* rhombohedral alumina (No. 160), uniaxial [0001] strain of +0.8%: rSCAN theoretical smallest direct gap 4.779 eV [lab value: unstrained Al2O3 (α, R-3c): band gap = 8.8 eV (300 K)]
* monoclinic BiSbSeTe<sub>2</sub> (No. 8): rev-vdW-DF2 formation energy -0.22 eV per atom
* tetragonal La<sub>2</sub>Pd<sub>2</sub>Cd (No. 127): PET-MAD-S 1.6 (machine-learned potential) mean atomic volume 24.7 A^3/atom
* rhombohedral Sb<sub>2</sub>SeTe<sub>2</sub> (No. 160): MACE-MPA-0+D3(BJ) (machine-learned potential) K<sub>0</sub> 38 GPa [lab value: Sb2SeTe2 (R-3m): bulk modulus = 44 GPa (powder, high-pressure X-ray diffraction)]
* monoclinic In<sub>2</sub>GaAlP<sub>4</sub> (No. 8): r²SCAN formation energy -0.49 eV per atom
* monoclinic In<sub>4</sub>Ga<sub>2</sub>P<sub>3</sub>As<sub>3</sub> (No. 8): MACE-MPA-0 (machine-learned potential) Debye temperature from elastic wave velocities 265.7 K
* rhombohedral ScIn<sub>2</sub>AlO<sub>6</sub> (No. 146): MS2 conduction-band effective mass 0.30 m_e
* monoclinic Sc<sub>4</sub>AlN<sub>5</sub> (No. 12), +3% (010) biaxial strain, out-of-plane dimension fixed: PBE conduction-band effective mass 0.29 m_e